DFT results

PdTe3Se2 [P2/m] by HSE06 hybrid DFT => density of states within about 0.4 eV of the Fermi level 0.246 states/eV per atom, highest zone-centre vibration of the computed cell 215.1 cm⁻¹
KLi2LaP2 [P-3m1] by PET-OMat-S+D3(BJ) (machine-learned potential) => elastic constant C44 27.71 GPa, Poisson's ratio (Hill average) 0.183, longitudinal speed of sound in a polycrystal 5.082 km/s, transverse speed of sound in a polycrystal 3.167 km/s, elastic Debye temperature 371.9 K
Hg2CuTi-type Ti2CoSi, in the unit cell of Ti2CoGa by PBEsol+DMFT => theoretical band gap 0.00 eV
Rb4HIBr2 [P2/m] by MACE-MPA-0 (machine-learned potential) => volume 40.9 Å³ per atom
MgCdZn2Se4 [I-42m] by BLYP => formation energy -0.96 eV per atom
Ta6Cr2FeCo3 [Immm] by HSE06 hybrid DFT => theoretical band gap 0.00 eV
Si13C [I-4m2] by r2SCAN meta-GGA => formation energy 0.13 eV per atom
BaCaV2Ni2Sb4 [C222] by r2SCAN meta-GGA => theoretical band gap 0.00 eV
Ta4CoSi [I422] by WC => density of states within about 0.2 eV of the Fermi level 0.902 states/eV per atom
Al2SSe2 [Imm2], in the unit cell of Ga2SSe2 by rSCAN => theoretical smallest direct gap 2.711 eV
ScCuSi [P63/mmc] by DFT-LDA => density of states within about 0.2 eV of the Fermi level 0.473 states/eV per atom
YZr3N4 [Pm-3m] by OFR2 => density of states within about 0.2 eV of the Fermi level 0.287 states/eV per atom
Cd3InGa8 [P-4m2] by r2SCAN meta-GGA => density 6.795 g/cm³, mean distance to the nearest neighbour 2.770 Å, lattice constant a 6.166 Å, lattice constant c 6.492 Å, mean distance from In to its 16 nearest neighbours 3.382 Å, mean distance from Cd to its 16 nearest neighbours 3.356 Å
NaAgLiSb [P63mc] by HSE06 hybrid DFT (remark: doubtful: the cell and its end members may not have kept one structure) => energy of mixing from Na2LiSb and Ag2LiSb in the P63/mmc structure -4.845 meV/atom
Rb3TaTeSePo2 [Cm] by r2SCAN meta-GGA => density 5.059 g/cm³, mean distance to the nearest neighbour 2.879 Å, lattice constant a 8.972 Å, lattice constant b 13.10 Å, lattice constant c 7.433 Å, β of the conventional cell 127.0 °
BaMgAuAg [R3m] by HSE06 hybrid DFT => lowest optical phonon at the zone centre (negative if imaginary) 60.35 cm⁻¹
InGa2Al2Sb5 [I-4m2] by PET-OMat-S (machine-learned potential) => shear modulus (Hill average) 25.10 GPa, Young's modulus (Hill average) 63.12 GPa, elastic constant C11 80.34 GPa, elastic constant C12 17.03 GPa, elastic constant C13 32.31 GPa, elastic constant C33 66.51 GPa
WTiSi2 [P4mm], on the lattice of WMoSi2 by DFT-LDA => density of states within about 0.2 eV of the Fermi level 0.498 states/eV per atom, mean Fermi velocity 4.851 10⁵ m/s
tin sesquioxide (Sn2O3) [R-3], -1.2% equibiaxial strain in (0001) by rVV10 => lowest optical phonon at the zone centre (negative if imaginary) 109.6 cm⁻¹
Ga3PAs2 [Cmc21] by HSE06 hybrid DFT => theoretical band gap 1.72 eV
Ti2SiGe [Cmmm] by WC (remark: doubtful) => mean Fermi velocity 3.147 10⁵ m/s
Ba2AlGeP [P21/m] by DFT (PBEsol) (remark: without LO-TO splitting) => highest zone-center phonon frequency 336 cm⁻¹
CoAsO4 [C2/m], +1.2% equibiaxial strain in (100) by HSE06+D3(BJ) => lowest optical phonon at the zone centre (negative if imaginary) 250.6 cm⁻¹
ruthenium (Ru) [R-3m] by r2SCAN meta-GGA => density of states within about 0.2 eV of the Fermi level 0.837 states/eV per atom, mean Fermi velocity 5.610 10⁵ m/s, Drude plasma energy (mean over directions) 7.682 eV, Drude plasma energy (in the basal plane) 8.578 eV, Drude plasma energy (along c) 5.464 eV, resistivity times mean free path, ρλ (mean over directions) 5.489 10⁻¹⁶ Ω m² [observed: Ru (P63/mmc): product of resistivity and mean free path = 5.06 10⁻¹⁶ Ω m² (film, by Fuchs' model, Fuchs-Sondheimer fit of resistivity against thickness)]